AuGaS2 (space group P-3m1, #164) | DFT-r2SCAN | density of states within about 0.2 eV of the Fermi level: 0.236 states/eV per atom | mean Fermi velocity: 3.490 10⁵ m/s
InGa3Al2P6 (space group P-4m2, #115) | DFT-PBE | hole mass (harmonic mean over directions): 0.263 m_e
Cd2AlNbS6 (space group R3), -0.75% biaxial strain in the (11-20) plane | DFT-PBE | lattice constant a: 6.361 Å | lattice constant c: 18.23 Å | density: 4.162 g/cm³ | mean distance to the nearest neighbour: 2.407 Å | shortest distance from Al to its first shell of neighbours: 2.390 Å | longest distance from Al to its first shell of neighbours: 2.487 Å
In6PAs5 (space group P3m1, #156) | DFT-PBEsol | shear modulus (Hill average): 26.23 GPa | Young's modulus (Hill average): 68.23 GPa | elastic constant C11: 97.45 GPa | elastic constant C12: 39.97 GPa | elastic constant C13: 33.61 GPa | elastic constant C33: 104.3 GPa
La3Al (space group Pm-3m) | DFT-r2SCAN | bulk modulus: 39 GPa
NaNbO3 (space group Amm2, #38) | DFT-PBEsol | density: 4.407 g/cm³ | mean distance to the nearest neighbour: 2.016 Å | lattice constant a: 3.911 Å | lattice constant b: 5.595 Å | lattice constant c: 5.644 Å | mean distance from the Na site to its 12 nearest neighbours: 2.806 Å; vs observed: NaNbO3 (natroniobite): density = 4.4 g/cm³ (natural mineral)
RbAu (space group Pm-3m, #221) | DFT-PBEsol | volume: 32.9 Å³/atom; vs observed: volume = 34.64 Å³/atom (diffraction)
Hg3As2 (space group Pn-3m) | PET-MAD-S 1.6 (machine-learned potential) | energy of formation: 0.37 eV/atom
Zr2TaTiSe8, sheet | DFT (LDA) (remark: doubtful) | density of states within about 0.2 eV of the Fermi level: 0.357 states/eV per atom
PbSbS2Br (space group C2/m, #12), ε = +2% along [100], all other strain components zero | DFT-PBEsol | hole mass (harmonic mean over directions): 0.929 m_e | energy relative to the unstrained cell: 1.759 meV/atom | uniaxial stress, positive in tension: 1.001 GPa
ZnSe | DFT-PBEsol | Poisson's ratio (Hill average): 0.310 | longitudinal speed of sound in a polycrystal: 4.406 km/s | transverse speed of sound in a polycrystal: 2.313 km/s | elastic Debye temperature: 273.5 K; vs observed: Poisson's ratio = 0.28 (polycrystal, CVD), longitudinal speed of sound = 4.58 km/s, transverse speed of sound = 2.46 km/s, Debye temperature = 271 K (calorimetric, low-temperature heat capacity)
SiGeN2O (space group Cc, #9) | DFT-r2SCAN (remark: doubtful) | hole mass (harmonic mean over directions): 5.138 m_e
Cs2MoNaF6 (space group Fm-3m, #225), (111)-plane biaxial strain: +2.4% | PET-OMat-S (machine-learned potential) (remark: without LO-TO splitting) | top optical phonon: 462 cm-1
beta-CuCl | GFN1-xTB (tight binding) (remark: without LO-TO splitting) | top optical phonon: 256 cm-1; vs observed: CuCl (F-43m): highest zone-centre phonon = 173 cm⁻¹ (single crystal, 80 K, Raman)
WSe2, free-standing 2D crystal, in the WS2 lattice | DFT-PBE | electron affinity: 3.50 eV
PbGeO2 (space group Pnma, #62) | SevenNet-0 (machine-learned potential) (remark: doubtful: it includes the strain energy of another functional's geometry) | energy of formation: -1.22 eV/atom
Bi4O3S3 (space group C2) | PBE+D3 (remark: doubtful: it includes the strain energy of another functional's geometry) | energy of formation: -0.75 eV/atom
Al2ScInN4 (space group P2/m), +2.4% uniaxial strain along [001] | DFT-PBEsol | volume: 10.2 Å³/atom
C15 ScIr2 (space group Fd-3m, #227), (110)-plane biaxial strain: -0.8% | DFT-PBE | volume: 16.8 Å³/atom; vs observed: unstrained ScIr2 (Fd-3m): volume = 16.53 Å³/atom (diffraction)
Cu2AlGaO4 (space group P-3m1, #164) | DFT-PBE | density: 5.510 g/cm³ | mean distance to the nearest neighbour: 1.902 Å | lattice constant a: 2.951 Å | lattice constant c: 11.50 Å | mean distance from the Al site to its 6 nearest neighbours: 1.951 Å
SnWS4 (space group Imma, #74) | DFT-PBE | density of states within about 0.4 eV of the Fermi level: 0.375 states/eV per atom
MgCd2ZnSe4 (space group Amm2, #38), [100] axis strained uniaxially by -1.2% | DFT-PBEsol | energy relative to the unstrained cell: 0.655 meV/atom | uniaxial stress, positive in tension: -0.603 GPa
TaVCo4 (space group F-43m, #216), [001] axis strained uniaxially by -1.2% | DFT (LDA) (remark: doubtful) | net moment: 0.00 μB/atom
NaPdPSe4 (space group I4/mcm), -1.5% biaxial strain in the (100) plane | DFT-PBEsol | hole mass (harmonic mean over directions): 1.048 m_e | energy relative to the unstrained cell: 2.588 meV/atom | mean in-plane stress, positive in tension: -0.995 GPa
MgZn3O4 (space group P3m1), -1% uniaxial strain along [0001] | DFT-PBE | volume: 12.3 Å³/atom
Ba3Zr3In2N2 (space group P-4m2, #115) | DFT-PBEsol (remark: doubtful) | density of states within about 0.2 eV of the Fermi level: 0.732 states/eV per atom
CrFeCoAg (space group F-43m, #216) | PET-OMat-S (machine-learned potential) | energy of formation: 0.51 eV/atom
AgNaF2 (space group R-3m, #166) | PBE+D3 (remark: doubtful; without LO-TO splitting) | top optical phonon: 353 cm-1
CaIn2SbP (space group P63mc, #186) | SevenNet-0 (machine-learned potential) | energy of formation: -0.48 eV/atom
ZnSiN2 (space group P3m1, #156), (0001)-plane biaxial strain: +2.25% | MACE-MPA-0 (machine-learned potential) | energy relative to the unstrained cell: 11.93 meV/atom | mean in-plane stress, positive in tension: 7.556 GPa
ZrAg (space group Pm-3m, #221) | DFT-PBEsol | energy of formation: 0.00 eV/atom
TiN, (001)-plane biaxial strain: +1.5% | optB86b-vdW | volume: 9.7 Å³/atom; vs observed: unstrained TiN (Fm-3m): volume = 9.49 Å³/atom (diffraction)